Crystal & Space group & observed & Theory & Mean atomic volume [A^3/atom] \\
\hline
Hf5ScFeSb2 & Amm2 & - & SCAN & 20.3 \\
lanthanum monotelluride & I4/mmm & LaTe (Fm-3m): volume 32.91 Å³/atom (diffraction) & DFT-r2SCAN & 34.2 \\
rock salt aluminum arsenide & - & AlAs (F-43m): volume 22.67 Å³/atom (diffraction) & PET-OMat-S (machine-learned potential) & 18.7 \\
corundum-type indium(III) sulfide & - & volume 21.83 Å³/atom (diffraction) & SevenNet-l3i5+D3(BJ) (machine-learned potential) & 22.2 \\
Ni$_3$Ru$_5$Ge$_2$Si$_2$ & Pm & - & DFT-PBEsol & 12.5 \\
beta-molybdenum disilicide & P6$_2$22 & MoSi2 (I4/mmm): volume 13.42 Å³/atom (diffraction) & PET-MAD-S 1.6 (machine-learned potential) & 13.2 \\
monoclinic CoGe & C2/m & - & DFT-PBE & 13.4 \\
body-centered cubic elemental silver & - & Ag (Fm-3m): volume 17.06 Å³/atom (diffraction) & DFT-PBE & 18.0 \\
Te5Se & P1 & - & DFT-PBEsol & 30.3 \\
ordered Zr$_{0.5}$Ti$_{0.5}$Si & P2$_1$/m & - & PET-OMAD-S (machine-learned potential) & 16.0 \\
cesium hexaiodostannate & Fm-3m & volume 43.67 Å³/atom (293 K, diffraction) & revTPSS & 46.5 \\
Ba$_2$AgSb & Fm-3m & - & SevenNet-0 (machine-learned potential) & 36.9 \\
strontium hafnate & Pnma & - & DFT-PBEsol & 13.4 \\
CuAu-ordered Ga2AsP & P-4m2 & - & DFT-r2SCAN & 21.7 \\
SnPb3C2Ge2 & P3m1 & - & PET-OMAD-S (machine-learned potential) & 23.8 \\
Ta$_2$NbPC$_2$ & Pm & - & PET-OMAD-S (machine-learned potential) & 13.7 \\
TiVSi$_4$ & F222 & - & DFT-r2SCAN & 13.2 \\
GaBAsSb & R3m & - & PET-OMAD-S (machine-learned potential) & 20.2 \\
NaCl-type yttrium monoselenide & - & volume 23.19 Å³/atom (diffraction) & MACE-MPA-0 (machine-learned potential) & 24.1 \\
Al6PAs5 & Pm & - & DFT-PBEsol & 22.5 \\
VNbN$_2$ & P3m1 & - & PET-OMat-S (machine-learned potential) & 12.2 \\
LuYO$_3$ & P3m1 & - & DFT-PBE & 13.2 \\
ordered CuAl$_{0.5}$In$_{0.5}$F$_4$ & Immm & - & SevenNet-l3i5 (machine-learned potential) & 13.9 \\
rock salt yttrium monosulfide & - & volume 20.65 Å³/atom (diffraction) & DFT-PBE & 21.1 \\
Nb$_2$WCrN$_2$ & P4mm & - & DFT-PBE & 11.9 \\
ordered Al$_{0.75}$Ga$_{0.25}$P & P-43m & - & GFN1-xTB (tight binding) & 21.7 \\
LaYP$_2$O$_8$ & I-4m2 & - & DFT-PBEsol & 12.7 \\
zinc blende Si$_{0.5}$Ge$_{0.5}$ & - & - & DFT-PBE & 22.1 \\
Co4HfZrSi4 & C2/m & - & DFT-PBE & 13.4 \\
MgGeO$_2$ & Pnma & - & DFT-PBEsol & 13.4 \\
ordered Al$_{0.75}$In$_{0.25}$P & P-43m & - & GFN1-xTB (tight binding) & 22.6 \\
ordered InTe$_{0.5}$Se$_{0.5}$ & P6$_3$mc & - & MACE-MPA-0+D3(BJ) (machine-learned potential) & 32.7 \\